DFT results

formula  space group  system  theory  remark  calculated band gap [eV]  lab value
Rb2TeAt6  I4/m  (101) surface, 13.5 Å film  HSE06 hybrid DFT  -  1.80  -
Ru2Ti3 (101)  P4/mmm, #123  6.0 Å thick layer  HSEsol  -  0.00  -
SnZrSr2O6 (010)  P21/c, #14  5.8 Å thick layer  HISS  -  5.08  -
PbBPO5  P3221  -  revTPSS  -  4.50  -
tetragonal BaO2  I4/mmm  (100) surface, 15.1 Å film  HSE12  -  3.50  -
Au4Cs4I3Br9  Amm2, #38  -  DFT (PBEsol)  doubtful  0.00  -
ordered Sn0.5Ge0.25Si0.25 (110)  I-42d, #122  6.4 Å film with H-terminated surfaces  r2SCAN meta-GGA  -  1.45  -
Sc2PBi (11-20)  R3m, #160  3.7 Å thick layer  HSE06 hybrid DFT  doubtful  0.35  -
Ni8Sb  I4/mmm, #139  -  DFT (PBEsol)  -  0.00  -
Sr3Ga2P4  C2/c  -  TPSSh  -  1.64  -
Pt2FeZr5 (100)  Pbam, #55  7.2 Å thick layer  r2SCAN meta-GGA  -  0.00  -
NbZr5B4C  C2/m, #12  -  DFT (PBEsol)  -  0.00  -
Cd2RaP2 (11-20)  P-3m1, #164  6.6 Å thick layer  r2SCAN+SOC  -  0.72  -
SnAu3Ag5  Imm2, #44  -  r2SCAN meta-GGA  -  0.00  -
GaZn2Ag (110)  P4/mmm, #123  7.2 Å thick layer  r2SCAN+D4+SOC  -  0.00  -
ordered Sc0.5Ga0.5N (010)  Cm, #8  8.4 Å thick layer  HSE06 hybrid DFT  -  2.69  -
Y2ScAlN4  C2/m  -  r2SCAN meta-GGA  -  0.69  -
NiPt3Ta (001)  C2/c, #15  6.7 Å thick layer  DFT (PBEsol)  -  0.00  -
Cs2SnBr4I2  I4/mmm  -  HSE06 hybrid DFT  -  1.97  Cs2SnBr4I2 (alloy, Fm-3m): optical gap 1.63 eV (film, UV-vis-NIR absorption edge)
Ru2ScP2 (100)  I4/mmm, #139  4.0 Å thick layer  HISS  -  0.00  -
MoNbGe4  C2/m, #12  -  rev-vdW-DF2  -  0.00  -
GaAgCa2N (001)  P21/m, #11  7.4 Å thick layer  DFT (PBEsol)  -  0.00  -
Au6MgBa2Si (10-10)  R-3m, #166  7.8 Å thick layer  DFT-LDA  -  0.00  -
NiSiP2  P3m1, #156  -  HSE03  -  0.00  -